Simulation summary

When NaMg2AlSe4 (I-42m) (on the lattice of NaMg2AlS4) is calculated with hybrid DFT (HSE06), the theoretical smallest direct gap is 4.007 eV. When Cd3SeTe2 (P-4m2, #115) is calculated with mBJ, the theoretical smallest direct gap is 1.613 eV. We ran HSE03 on KCuTe (Cmcm, #63) (remark: doubtful: it relaxed to a cell whose proportions differ from the given one's by over 8%) and found that its theoretical smallest direct gap is 2.924 eV and its hole mass (harmonic mean over directions) is 1.075 m_e. We ran r2SCAN50+SOC on Mg3AlGaSe6 (R3m, #160) and found that its theoretical smallest direct gap is 2.320 eV. We ran DD-r2SCANH on strontia (SrO) (P6_3/mmc, #194) and found that its theoretical smallest direct gap is 5.425 eV. Measurements on SrO (phase not stated) find a smallest direct gap of 5.79 eV (2 K, at X). We ran HSEsol on InGaSTe (P-3m1, #164) (-1.5% equibiaxial strain in (0001), other strain components zero) and found that its theoretical smallest direct gap is 0.342 eV. We ran HSE03 on Sr2ZrTiN4 (P4mm, #99) and found that its theoretical smallest direct gap is 1.793 eV. When Hg2ZnSSe2 (Imm2, #44) (cell parameters taken from Cd2ZnSSe2) is calculated with hybrid DFT (HSE06), the theoretical smallest direct gap is 0.679 eV. When Sr2OPo (P4/nmm, #129) is calculated with DFT (LDA), the theoretical smallest direct gap is 1.756 eV. We ran GLLB-SC on MgCd2O3 (P-3m1, #164) (+1.5% (0001) biaxial strain) and found that its theoretical smallest direct gap is 2.059 eV. We ran DD-RSH-CAM on Ba2CdH6 (Fm-3m, #225) (cell parameters taken from Ba2MgH6) and found that its theoretical smallest direct gap is 3.044 eV. We ran HSE06+D3(BJ) on Sb2Se2Te (R3m, #160) (under uniaxial strain of -1% in the [0001] direction) and found that its theoretical smallest direct gap is 0.411 eV, its energy relative to the unstrained cell is 0.382 meV/atom and its uniaxial stress, positive in tension is -0.466 GPa. We ran B1WC on GaSn3C3N (Pm, #6) and found that its theoretical smallest direct gap is 1.471 eV. We ran HSE06@PBE on GaAl2P3 (P3m1, #156) (under uniaxial strain of +3% in the [0001] direction) and found that its theoretical smallest direct gap is 2.942 eV. We ran N12-SX on Cs2ScCl5 (P4/mmm) and found that its theoretical smallest direct gap is 5.099 eV. We ran DFT (r2SCAN) on ZnSnF6 (R-3) (-1.5% biaxial strain in the (0001) plane) and found that its theoretical smallest direct gap is 4.654 eV. When BaPdO3 (P6_3/mmc, #194) is calculated with DFT (r2SCAN), the theoretical smallest direct gap is 2.014 eV. We ran hybrid DFT (HSE06) on CaHgI2 (R-3m) and found that its theoretical smallest direct gap is 4.112 eV. We ran DFT (r2SCAN) on LaAuS2 (P2_1/m, #11) (under uniaxial strain of +3.6% in the [100] direction) and found that its theoretical smallest direct gap is 1.698 eV. We ran M06 on Li2HgBr4 (I-42m, #121) (at p = 1.5 GPa) and found that its theoretical smallest direct gap is 4.189 eV. We ran M06-2X on yttrium mononitride (YN) (P6_3/mmc, #194) and found that its theoretical smallest direct gap is 4.643 eV. Experimentally, YN (Fm-3m) has a smallest direct gap of 1.45 eV (powder, optical absorption edge). We ran r2SCAN+D3(BJ) on BiInS3 (Cmc2_1, #36) and found that its theoretical smallest direct gap is 2.015 eV. In experiments on BiInS3 (Pnma), the band gap is 1.3 eV (film, 500 nm, optical absorption). We ran hybrid DFT (HSE06) on chalcopyrite AgInS2 (I-42d) (-4.5% biaxial strain in the (001) plane, other dimensions held) and found that its theoretical smallest direct gap is 1.629 eV. As measured, unstrained AgInS2 (chalcopyrite, I-42d) has a band gap of 1.9 eV (direct, at unspecified low temperature, electroreflectance). When wurtzite Si0.5Ge0.5 is calculated with DFT (LDA), the theoretical smallest direct gap is 0.357 eV.